Calculated properties

With r²SCAN+rVV10, we obtain for LiAuSe in Fddd (remark: without LO-TO splitting) a highest Γ-point phonon frequency of 343 1/cm. With HSE06+D3, we obtain for claudetite II (arsenic trioxide) in P21/c an ε_∞ of 3.50, a lowest optical phonon frequency at Γ of 19 1/cm, a highest Γ-point phonon frequency including LO–TO splitting of 872 1/cm and an in-plane birefringence Δn of 0.018. With r2SCAN, we obtain for SrIn3 in Pm-3m an average volume per atom of 28.1 Å^3/atom. With G₀W₀@r²SCAN (with r²SCAN's spin-orbit coupling added), we obtain for MgCdSn2P4 in I-4 a calculated smallest direct gap from G0W0 with spin-orbit coupling of 1.78 eV and a calculated E_g,dir − E_g (G0W0+SOC) of 0.00 eV. In experiments on PdS2 (Pbca), the highest zone-centre phonon is 482 cm⁻¹ (film, 10 nm, polarized Raman). With r2SCAN, we obtain for orthorhombic PdS2 in Pbca (remark: without LO-TO splitting) a highest Γ-point phonon frequency of 475 1/cm. With r²SCAN's bands fitted to HSE06's (with spin-orbit coupling), we obtain for Li2MgH4 in Fd-3m (temperature: 600, bands: hse06, carriers: holes, doping: 21) an electronic band gap used (HSE06 hybrid functional, spin-orbit effects included) of 4.94 eV. With r²SCAN, for the best-conducting or the mean polarisation, we obtain for ThCoSi2 in Cmcm a lowest plasmon energy (best-conducting or mean polarization) of 16.76 eV. Calculations on In2GeAs2 in Imm2 with HSE06 yield a calculated band gap of 0.27 eV. With PET-MAD, harmonic (on a structure that the potential relaxed and DFT didn't), we obtain for GeBr5Cl in P1 (element: Cl) a minimum optical mode frequency at Γ from a machine-learning force field (MLFF, imaginary modes negative) of 19 1/cm, a highest Γ-point phonon frequency without LO-TO splitting (machine-learning potential) of 400 1/cm, a minimum phonon frequency over cell-doubling q-points with a machine-learned interatomic potential (negative values denote imaginary frequencies) of 11 1/cm, a wavenumber of the largest imaginary mode from a machine-learned force field (written as negative, 0 if absent) of 0 1/cm, a MLIP maximum phonon frequency of 404 1/cm and a first moment of the normalised phonon DOS from a machine-learned potential of 118 1/cm. Calculations on TlHfS2 in P63/mmc with r2SCAN yield an average volume per atom of 25.0 Å^3/atom. Calculations on Li4OsH6 in R-3c with r²SCAN+rVV10 yield a magnetization M of 0.00 μB/atom. Calculations on NH4(Cl2)(HCl)Cl in Cm with optB86b-vdW yield an average volume per atom of 14.7 Å^3/atom. Calculations on CsNb3S6 in P-62m with r2SCAN yield a lowest principal plasma energy of 0.11 eV, a flat-surface solar absorptance of 74 %, a visible light transmittance of a film 200 nm thick of 19 %, a ratio of the second-largest to the largest principal plasma energy of 1, a reflectivity R(λ = 555 nm) of 26 % and a plasmonic quality factor −ε_1/ε_2 at 555 nm of 0.00. Calculations on BiPd2I2 in R3m with PBE yield a D_calc of 7.56 g/cc, an energy relative to competing phases of 23 meV/atom, an E_coh of 2.83 eV per atom and a D(E_F) of 0.50 per eV per atom. Calculations on Bi2ThO3S2 in P4/nmm with r²SCAN+rVV10 yield an average volume per atom of 19.1 Å^3/atom. Calculations on CsRbPdC2 in P3m1 with r2SCAN yield a D_calc of 4.13 g/cc, an energy relative to competing phases of 14 meV/atom and an E_coh of 4.19 eV per atom. Calculations on Ba4Ti3Si3O16 in Cm with HSE06 yield a calculated direct gap E_g^dir of 5.78 eV. Calculations on CrSeI in Pmmn (start: r²SCAN) with G₀W₀@r²SCAN yield a fundamental gap from single-shot GW on top of r²SCAN of 1.26 eV, a minimum direct quasiparticle gap within a single spin channel (G_0W_0, r²SCAN starting point) of 1.27 eV, a splitting between majority- and minority-spin conduction band minima in r²SCAN-based G0W0 of 1.24 eV and a quasiparticle spin splitting of the VB edge in r²SCAN-based G_0W_0 of 0.20 eV. With HSE06, we obtain for RbIn(OH)4 in C2 a calculated direct gap E_g^dir of 5.33 eV. Calculations on TlPd2S3 in R-3m with HSE06 yield a calculated band gap of 1.50 eV. Measurements on Y3Os8B6 (Fmmm) find a band gap of 0 eV (a metal, no gap). With r2SCAN, we obtain for Y3Os8B6 in Fmmm a calculated band gap of 0.00 eV. Calculations on GaSb(PO4)2 in C2 with r2SCAN yield a D_calc of 3.54 g/cc, an energy relative to competing phases of 30 meV/atom and an E_coh of 5.05 eV per atom. With r2SCAN, we obtain for BaLa2Ti3O10 in Cmcm a ΔH_f of -3.57 eV per atom. With r2SCAN, we obtain for CaHf(H2PO2)6 in R-3 a magnetization M of 0.00 μB/atom.